Simulation summary

[DFT-r2SCAN] TiRuCu4 in F-43m, no. 216: formation energy = -0.04 eV/atom
[DFT-r2SCAN] NbNi2Zn3 in P4/mmm, no. 123: formation energy = -0.19 eV/atom
[DFT-HSE06] Lu2BiPO6 in R3m, no. 160 (remark: doubtful: it includes the strain energy of another functional's geometry): formation energy = -2.55 eV/atom
[DFT (LDA)] AlTi in Cmme, no. 67: formation energy = -0.19 eV/atom [measured: AlTi (P4/mmm): formation enthalpy = -70.2 kJ/mol]
[DFT-PBEsol] Ta2Ru in I4/mmm, no. 139: formation energy = -0.27 eV/atom
[r2SCAN+D3(BJ)+SOC] AgAuGa2Se4 in P2/m, no. 10: formation energy = -0.38 eV/atom
[DFT-PBEsol] ZrTaZn in Imma, no. 74: formation energy = -0.06 eV/atom
[rVV10] SnC2N2Se2 in P-1, no. 2: formation energy = 0.19 eV/atom
[PET-MAD-S 1.6 (machine-learned potential)] CaLa2GeN in P4/mmm: formation energy = -1.05 eV/atom
[SevenNet-0 (machine-learned potential)] SrMgIn2 in Fm-3m: formation energy = -0.28 eV/atom
[DFT (LDA)] ScZn2SbO6 in R3, no. 146 (remark: doubtful: it includes the strain energy of another functional's geometry): formation energy = -2.29 eV/atom
[BEEF-vdW] LaPdSn in P-6m2, no. 187: formation energy = -0.89 eV/atom
[PET-OMat-S (machine-learned potential)] Al6PAs3Sb2 in P3m1, no. 156: formation energy = -0.34 eV/atom
[DFT-HSE06] LaScNi2Al2 in P-3m1: formation energy = -0.54 eV/atom
[RPA@PBEsol] VCr2 in I4/mmm (remark: doubtful: it includes the strain energy of another functional's geometry): formation energy = -0.06 eV/atom
[PET-MAD-S 1.6+D3(BJ) (machine-learned potential)] SrZnF4 in I41/a: formation energy = -3.45 eV/atom